DFT results

Calculations on rock-salt LaSb (Fm-3m) with PET-OMAD-S (machine-learned potential) (remark: without LO-TO splitting) yield a highest phonon wavenumber at q = 0 (without LO–TO splitting) of 108 cm^-1. With LDA, we obtain for Pb₂SnSe₂Te (P3m1) a calculated minimum direct band gap of 0.154 eV. Calculations on HfSi₃O₈ (C2/m) (using the TiSi₃O₈ cell parameters) with PBEsol yield an average nearest-neighbor distance of 1.779 Å and a mean Hf-site bond distance (CN = 6) of 1.995 Å. Calculations on Sn3SiS8 (R-3m) with PET-OMAD-S (machine-learned potential) yield a lowest optical phonon frequency at Γ (imaginary shown as negative) of 64.49 cm^-1. Calculations on Co₁₁TiY (Imm2) with PBE yield a maximum local spin moment of 1.640 Bohr magnetons. In experiments on CuBr (F-43m), the highest zone-centre phonon is 138 cm⁻¹ (single crystal, 80 K, Raman). With PBE+D3(BJ), we obtain for CuBr-IV (remark: without LO-TO splitting) a highest phonon wavenumber at q = 0 (without LO–TO splitting) of 172 cm^-1. With PET-OMat-S+D3(BJ) (machine-learned potential), we obtain for Al₂O₃ (R3̄) ((0001) biaxial strain, ε = -0.8%) an E_strained − E_unstrained of 2.013 meV per atom and an average in-plane stress (tensile positive) of -4.534 GPa. With GFN1-xTB (tight binding), we obtain for hexagonal close-packed Rh (remark: without LO-TO splitting) a highest phonon wavenumber at q = 0 (without LO–TO splitting) of 179 cm^-1.